Q: What does r2SCAN meta-GGA give for ZrMoN in No. 129?
A: The net moment is 0.00 μB per atom.

Q: What does diffusion Monte Carlo on cohesion (with LDA's fixed nodes) give for Ca$_3$Al$_2$O$_6$ in No. 139?
A: The cohesive energy by diffusion Monte Carlo is 5.914 eV per atom.

Q: What does r²SCAN+rVV10 give for a (311) slab of Ho$_2$PdO$_4$ in No. 64 (remark: 4f levels left out)?
A: The ionization potential is 5.40 eV.

Task: estimate the r2SCAN meta-GGA result for Ca$_2$SnO$_4$ in No. 55.
Answer: bulk modulus 132 GPa
In the lab, it shows a bulk modulus of 125 GPa (orthorhombic Pb2PtO4-type, 300 K, high-pressure synchrotron powder XRD).

Task: estimate the HSE06 hybrid DFT result for Bi$_2$O$_3$ in No. 164.
Answer: calculated least direct gap 2.43 eV
Experimentally, Bi2O3 (β, tetragonal, P-421c) has a band gap of 2.58 eV.

Q: What does AFQMC on cohesion (against r²SCAN) give for NaAgF2 in R-3m?
A: The correction by AFQMC to the cohesive energy is 0.01 eV per atom.

Task: estimate the r2SCAN meta-GGA result for a (101) slab of ZrCuSn in No. 62.
Answer: work function 4.38 eV

Task: estimate the PBEsol+DMFT at 600 K with a fixed double counting result for CrNiP in No. 62.
Answer: magnetic ions' share of the states at the poorer edge of the gap by DMFT, taken as 0 if there is no gap or a wide band sets it 0.00 %

Task: estimate the HSE06 hybrid DFT result for cubic K$_2$LiAlF$_6$ in No. 225.
Answer: calculated least direct gap 10.22 eV

Task: estimate the r2SCAN meta-GGA result for Zr$_2$Ti$_2$C$_3$ in No. 12.
Answer: shear modulus 140 GPa and Young's modulus 336 GPa

Task: estimate the r2SCAN meta-GGA result for a (10$\bar{1}$0) slab of C14 TiMn$_2$.
Answer: surface energy 1.99 J/m²

Q: What does diffusion Monte Carlo on cohesion (with LDA's fixed nodes) give for TeSe$_3$O$_9$ in No. 9?
A: The cohesive energy by diffusion Monte Carlo is 3.20 eV per atom.

Q: What does r²SCAN+rVV10 give for InTe5 in Cm?
A: The calculated band gap is 0.00 eV.

Task: estimate the r2SCAN meta-GGA result for Na$_2$BaSiS$_4$ in No. 121.
Answer: energy of formation -1.53 eV per atom

Q: What does r2SCAN meta-GGA give for a (201) slab of orthorhombic TiNiSi (spin polarization neglected)?
A: The work function is 4.18 eV.

Task: estimate the rev-vdW-DF2 result for GeSe$_2$ in No. 72.
Answer: energy of formation -0.17 eV per atom
In experiments on GeSe2 (phase not stated), the formation enthalpy is -93.2 kJ/mol, or -0.322 eV/atom (single crystal, 298.15 K, mean of two discrepant calorimetric methods, uncertainty 12 kJ/mol, fluorine combustion).